[r²SCAN+D3(BJ)] alpha-SnO (P4/nmm): mean atomic volume = 17.2 A^3/atom; vs experiment: volume = 17.48 Å³/atom (diffraction)
[DFT (PBE)] V2TaMoO8 (#65), [100] axis strained uniaxially by -1.5%: distance from molybdenum to the furthest atom in its first coordination sphere = 2.032 Å, strain averaged over the two transverse directions = 0.416 %
[DFT-LDA] ZrSnS4 (#82): mean atomic volume = 25.4 A^3/atom
[DFT (PBE)] TiRhAl2 (R-3m): density of states within about 0.2 eV of the Fermi energy = 0.987 states/eV per atom, mean Fermi speed = 2.909 10⁵ m/s, free-carrier plasma energy averaged over all directions = 4.460 eV, in-plane Drude plasma frequency = 4.517 eV, Drude plasma energy ħω_p along the c axis = 4.344 eV, ρ × λ (directional average) = 9.038 10⁻¹⁶ Ω m²